Task: estimate the MACE-MPA-0 (machine-learned potential) result for Zn3In (space group I4/mmm) (remark: without LO-TO splitting).
Answer: highest zone-center phonon frequency 139 cm-1

Q: What does DFT-PBEsol give for Cu₅Pd₃ (space group Cmmm) (uniaxial [001] strain of +0.8%) (remark: without LO-TO splitting)?
A: The highest zone-center phonon frequency is 251 cm-1.

Task: estimate the DFT (r2SCAN) result for GaAgPtPd (space group I4/mmm) ((001)-plane biaxial strain: +2%) (remark: without LO-TO splitting).
Answer: highest zone-center phonon frequency 217 cm-1

Q: What does r2SCAN+D3(BJ) give for BaO₃ (space group Aea2) (under 5 GPa pressure) (remark: without LO-TO splitting)?
A: The highest zone-center phonon frequency is 942 cm-1.

Q: What does HSE06+D3(BJ) give for Sc₃AsS₂Se₄ (space group Cm) (+2.25% strain along the [010] axis, no transverse cell relaxation) (remark: without LO-TO splitting)?
A: The highest zone-center phonon frequency is 337 cm-1.

Task: estimate the DFT-PBEsol result for RuLaGe₂ (space group R-3m) (keeping the LaNiGe₂ lattice) (remark: without LO-TO splitting).
Answer: highest zone-center phonon frequency 267 cm-1

Task: estimate the GAM result for Al5AsSb4 (space group R3m) (at 6 GPa) (remark: without LO-TO splitting).
Answer: highest zone-center phonon frequency 360 cm-1

Task: estimate the DFT (r2SCAN) result for Ga₃CdRh₂ (space group Fmmm) (remark: without LO-TO splitting).
Answer: highest zone-center phonon frequency 291 cm-1

Q: What does hybrid DFT (HSE06) give for SnHf₃ (space group Pm-3n) (keeping the Nb₃Sn lattice) (remark: without LO-TO splitting)?
A: The highest zone-center phonon frequency is 232 cm-1.

Q: What does DFT-PBEsol give for K2TeO4 (space group I4/mmm) (remark: without LO-TO splitting)?
A: The highest zone-center phonon frequency is 706 cm-1.

Q: What does DFT (LDA) give for ZnHg₃S₂Te₂ (space group Pmm2) (remark: without LO-TO splitting)?
A: The highest zone-center phonon frequency is 262 cm-1.

Task: estimate the DFT-PBEsol result for Pt6Ge2Si (space group P-62m) (remark: without LO-TO splitting).
Answer: highest zone-center phonon frequency 327 cm-1

Q: What does EAM (force field) give for Ta₇Ti (space group P4/mmm) (remark: without LO-TO splitting)?
A: The highest zone-center phonon frequency is 227 cm-1.

Q: What does HSEsol give for CaCuGe (space group P4/nmm) (remark: without LO-TO splitting)?
A: The highest zone-center phonon frequency is 222 cm-1.

Q: What does DFT (LDA) give for XA-type AlCoTi₂ (remark: without LO-TO splitting)?
A: The highest zone-center phonon frequency is 348 cm-1.

Q: What does DFT-PBEsol give for AlSc₆N₇ (space group R-3) (remark: without LO-TO splitting)?
A: The highest zone-center phonon frequency is 615 cm-1.

Q: What does HSE06+D3 give for tellurium disulfide (space group R-3m) ((0001)-plane biaxial strain: -1%) (remark: without LO-TO splitting)?
A: The highest zone-center phonon frequency is 318 cm-1.

Q: What does DFT-PBEsol give for ordered FeAl₁.₅Ga₀.₅ (space group C2) (remark: without LO-TO splitting)?
A: The highest zone-center phonon frequency is 485 cm-1.

When MoSSe (Janus 2H-type monolayer, P3m1) is measured, the highest zone-centre phonon is 444 cm⁻¹ (monolayer, 10 K, Raman).
Task: estimate the rev-vdW-DF2 result for 3R-MoSSe (space group R3m) (at 2 GPa) (remark: without LO-TO splitting).
Answer: highest zone-center phonon frequency 432 cm-1

Q: What does DFT (LDA) give for NbBrCl (space group P3m1) (keeping the VBrCl lattice) (remark: doubtful: a missing or small moment may come from starting with too little spin, or none; without LO-TO splitting)?
A: The highest zone-center phonon frequency is 270 cm-1.

Q: What does MACE-MPA-0 (machine-learned potential) give for ThRbCsGeS₄ (space group P2/m) (remark: without LO-TO splitting)?
A: The highest zone-center phonon frequency is 287 cm-1.

Task: estimate the DFT (r2SCAN) result for strontium hexafluorotitanate (space group R-3m) (remark: without LO-TO splitting).
Answer: highest zone-center phonon frequency 633 cm-1

Q: What does DFT-PBEsol give for GaHg₂AgTe₄ (space group I-42m) (remark: without LO-TO splitting)?
A: The highest zone-center phonon frequency is 192 cm-1.

Task: estimate the DFT-PBEsol result for Hg2Ge2P3Sb (space group C2) (remark: without LO-TO splitting).
Answer: highest zone-center phonon frequency 357 cm-1

Q: What does DFT (r2SCAN) give for K₄H₂ClBr (space group P2/m) ((001)-plane biaxial strain: +3%) (remark: without LO-TO splitting)?
A: The highest zone-center phonon frequency is 583 cm-1.

Task: estimate the DFT (r2SCAN) result for In₅P₂As₂Sb (space group Cm) (uniaxial [100] strain of -0.8%) (remark: without LO-TO splitting).
Answer: highest zone-center phonon frequency 314 cm-1

Task: estimate the rev-vdW-DF2 result for Pd₂ZrSr (space group P4/mmm) ((001)-plane biaxial strain: -0.5%) (remark: without LO-TO splitting).
Answer: highest zone-center phonon frequency 178 cm-1

Task: estimate the DFT (r2SCAN) result for GaIn₄As₄Sb (space group I-4m2) ((001)-plane biaxial strain: -0.75%) (remark: without LO-TO splitting).
Answer: highest zone-center phonon frequency 242 cm-1

Task: estimate the DFT-PBEsol result for RbMg2BO3Br2 (space group R32) (remark: without LO-TO splitting).
Answer: highest zone-center phonon frequency 1250 cm-1

Task: estimate the PET-OMat-S (machine-learned potential) result for Rh₄Zr₄Zn₃Mg (space group I4mm) (uniaxial [001] strain of -2.4%) (remark: without LO-TO splitting).
Answer: highest zone-center phonon frequency 300 cm-1

Q: What does BEEF-vdW give for ordered Zr₀.₅Ti₀.₅Te₂ (space group P2/m) (remark: without LO-TO splitting)?
A: The highest zone-center phonon frequency is 232 cm-1.

Q: What does DFT-PBEsol give for AlGaNi (space group F-43m) (remark: without LO-TO splitting)?
A: The highest zone-center phonon frequency is 290 cm-1.